We ran BLYP on the (100) surface plane of Mg4ZnSe5 (space group I-4m2) (film 4.1 angstroms in thickness) and found that its calculated min. direct gap is 3.087 eV.
We ran HSE06 hybrid DFT on Ba-site Y (Y_Ba) (22-fold site) in Ba3In2O6 (space group I4/mmm) (sublattice concentration 1/9) and found that its calculated largest Eg near the Fermi energy is 1.744 eV and its calculated E_LUMO − E_HOMO is 0.000 eV. In the lab, undoped Ba3In2O6 (tetragonal, I4/mmm) shows a band gap of 2.8 eV (powder).
When Lu3Sc3In2O (space group Fmm2) is calculated with MACE-MPA-0 (machine-learned potential), the B0 is 64 GPa.
We ran DFT (PBEsol) on K2InGaTe4 (space group I-4) and found that its mh* (harmonic average over directions) is 0.400 mₑ and its max. Γ phonon freq. (computed cell) is 214.2 cm-1.
When MnNi2S6 (space group C2/m) is calculated with PBEsol+DMFT, the largest persistent d-electron local moment in the paramagnet is 3.104 Bohr magnetons and the largest instantaneous d-shell magnetic moment is 3.351 Bohr magnetons.
When the (100) surface plane of SnTe5 (space group P2/m) (film 5.5 angstroms in thickness) is calculated with PET-MAD-S 1.6 (machine-learned potential), the γ_surf is 0.24 J/m2.
We ran r2SCAN meta-GGA on Si substituting for Ga (site 2 of 3) in Sr2AgGa4Ge3 (space group C222) (1 in 12) and found that its substitution energy E_sub is 0.79 eV.
We ran MACE-MPA-0 (machine-learned potential) on InBSb2 (space group P3m1) and found that its lowest zone-centre optic mode frequency (negative when imaginary) is 55.27 cm-1.
When Ni-site Pt (Pt_Ni) (site 3 of 4) in PdNi7 (space group P4/mmm) (7.14% Pt doping) is calculated with r2SCAN meta-GGA, the density of states within about 0.4 eV of the Fermi energy is 1.185 states/eV per atom, the spin polarization around the Fermi energy is -73.14 %, the net spin magnetic moment per cell is 10.39 Bohr magnetons and the highest spin magnetic moment among all atomic sites is 0.800 Bohr magnetons.
We ran vdW-DF-C09 on the (110) surface of CsRb4Br5 (space group I4/mmm) (3.5 Å film) and found that its valence band maximum below the vacuum level is 5.32 eV.
When a (101) film of BaRu2As2 (around 8 Å in thickness, indices relative to the ordered structure's axes, outermost As exchanged for P) is calculated with WC, the workfunction is 4.04 eV.
We ran TM on the (11-20) surface plane of PtAuAg2 (space group R-3m) (film 5.6 angstroms in thickness) and found that its workfunction is 4.54 eV.
When Ta2Re3W2 (space group Cm) is calculated with r2SCAN meta-GGA, the density of states within about 0.4 eV of the Fermi energy is 0.551 states/eV per atom and the energy relative to the composition-weighted average of Ta2W5 and Ta2Re5 in their C2/m forms is -54.90 meV/atom.
When the (010) surface plane of MnFe3Co (space group Cm) (film 3.9 angstroms in thickness) is calculated with DFT (PBEsol), the density of states within about 0.2 eV of the Fermi energy is 1.379 states/eV per atom, the spin polarization around the Fermi energy is -12.93 % and the highest spin magnetic moment among all atomic sites is 2.612 Bohr magnetons.
We ran DFT (PBEsol) on Se-site Sb (Sb_Se) (next to 3 W) in WMoS2Se2 (space group P3m1) (12.5% Sb doping) (remark: doubtful: the moment doesn't fit the electron count, so bands are partly filled on this k-mesh) and found that its net spin magnetic moment per cell is 0.844 Bohr magnetons and its highest spin magnetic moment among all atomic sites is 0.084 Bohr magnetons.
We ran PBEsol+DMFT on ZnSc2Ni (space group P4/mmm) and found that its largest persistent d-electron local moment in the paramagnet is 0.053 Bohr magnetons, its largest instantaneous d-shell magnetic moment is 1.020 Bohr magnetons and its quasiparticle mass enhancement factor m*/mb is 1.081.
When the (100) surface plane of CoPt4Ni4 (space group I4/mmm) (film 4.0 angstroms in thickness) is calculated with r2SCAN meta-GGA, the workfunction is 4.67 eV.
When a neutral vanadium vacancy (Vac_V) (site 3 of 3) in TiNb2V3N6 (space group P1) (36-site supercell, all Δμ = 0 relative to the elemental phases) is calculated with DFT (PBEsol), the E_f is 1.13 eV.
We ran DFT (PBEsol) on TaRu3Al2 (space group P4/mmm) (remark: without LO-TO splitting) and found that its highest optical phonon frequency at Γ is 377 cm-1.
When GaS (space group Pnnm) is calculated with DFT (PBEsol), the calculated largest Eg near the Fermi energy is 1.854 eV and the calculated E_LUMO − E_HOMO is 1.854 eV. When GaS (β) is measured, the band gap is 2.5 eV (indirect).
When a neutral Al vacancy in Cd4Al6O12S (space group I-43m) (46-atom cell, from the pure elements) is calculated with r2SCAN+D4, the E_f is 14.00 eV.
We ran HISS on a neutral Y vacancy (V_Y) in Mg3Y3PtGa2 (space group P31m) (supercell of 27 atoms) and found that its density of states within about 0.4 eV of the Fermi energy is 0.596 states/eV per atom.
We ran HISS on Sr3MgIn (space group Cmcm) and found that its calculated bandgap energy is 0.00 eV.
When Li2BeGeSe4 (space group I-4) is calculated with MACE-MPA-0+D3(BJ) (machine-learned potential), the B0 is 46 GPa.